First-principles data

| formula | space group | method | theoretical band gap [eV] | observed |
|---|---|---|---|---|
| BaSi (barium monosilicide) | #63 | r2SCAN | 0.00 | - |
| HgSO4 | Pmn21 | DD-r²SCANH with spin-orbit coupling | 4.48 | band gap = 4.13 eV (298 K, UV-Vis-NIR transmittance) |
| LiHF₂ (lithium bifluoride) | #58 | HSE06 | 11.06 | - |
| Li₂B₃N₃I₂ | #150 | DD-RSH-CAM with spin-orbit coupling | 6.43 | - |
| SnNaS | #164 | HSE06 | 0.09 | - |
| In₂Te₂Se | #9 | HSE06 | 1.70 | - |
| ordered Cs₀.₅Rb₀.₅N₃ | #166 | r2SCAN | 4.36 | - |
| TeI (tellurium monoiodide) | #12 | r²SCAN+D4 | 0.64 | band gap = 0.78 eV (β, single crystal, thermal gap from conductivity, electrical conductivity vs temperature) |
| Na2SiS3 | Cmc21 | DD-r²SCANH | 5.34 | - |
| Ir₂BaP₂ | #139 | r2SCAN | 0.00 | - |
| Ta₄In₇F₂₄ | #2 | r2SCAN | 0.00 | - |
| Mg₄H₇F | #8 | HSE06 | 5.77 | - |
| Ba₄Sb₂O | #107 | G0W0 with spin-orbit coupling | 1.38 | - |
| CuTlO | #11 | HSE06 | 1.18 | - |
| BaSe₂H₂ | #2 | HSE06 | 4.16 | - |
| CoTc₃Si₂ | #123 | PBE | 0.00 | - |